Crystal; Symmetry; System; Functional; Remark; K0 [GPa]; lab value
Hf2PbSrO6; Fm-3m; -; SevenNet-l3i5 (machine-learned potential); -; 164; -
WNbSi4; F222; -; PET-MAD-S 1.6 (machine-learned potential); -; 188; -
GaNi2Nb; P4/mmm; -; PET-OMat-S (machine-learned potential); -; 173; -
ZnCdTe2; I-42d; -; r2SCAN; -; 45; -
InAlAsBi; Pmm2; on the lattice of InAlAsSb; PBE+D3(BJ); -; 60; -
zinc-blende gallium nitride; -; -; GFN1-xTB (tight binding); -; 97; GaN (wurtzite, P63mc): bulk modulus 195 GPa
PtHfS4; P2/m; -; PBE+D3(BJ); -; 41; -
gold; -; -; PBE; -; 140; bulk modulus 173.2 GPa (298 K, isothermal)
In2Ba3O5Cl2; I4/mmm; -; PET-OMAD-S (machine-learned potential); -; 70; -
KNbO3; Pm-3m; -; PBE; -; 175; KNbO3 (Amm2): bulk modulus 142 GPa (high-pressure X-ray diffraction)
In2TeSe; R3m; -; PET-OMat-S+D3(BJ) (machine-learned potential); -; 25; -
barium disilicide; P6/mmm; -; PBEsol; -; 57; BaSi2 (Pnma): bulk modulus 27.94 GPa (powder, high-pressure X-ray diffraction)
wurtzite AlP; P63mc; -; PBE; -; 82; AlP (F-43m): bulk modulus 95 GPa
cubic lithium antimonide; -; -; SevenNet-0 (machine-learned potential); -; 39; -
Ag3PTe4; I-42m; -; PET-OMat-S (machine-learned potential); -; 40; -
SiSSe; P3m1; -; PET-MAD-S 1.6+D3(BJ) (machine-learned potential); -; 51; -
indium(I) iodide; Pm-3m; -; PET-MAD-S 1.6 (machine-learned potential); -; 19; -
SnNbSr2O6; P4/m; -; MACE-MPA-0 (machine-learned potential); -; 125; -
PtPdSbAs; P3m1; -; PET-OMAD-S (machine-learned potential); -; 127; -
Cr4BiLiO8; I-4m2; -; SevenNet-l3i5 (machine-learned potential); doubtful; 129; -
AlGa2N3; P3m1; -; PET-MAD-S 1.6+D3(BJ) (machine-learned potential); -; 198; -
CdMg3Se2Te2; Pmmm; -; PET-OMat-S (machine-learned potential); -; 50; -
NaAgClBr; R3m; -; PBE; -; 28; -
fluorite-type Ga2Pt; -; on the lattice of PtAl2; PBEsol; -; 143; -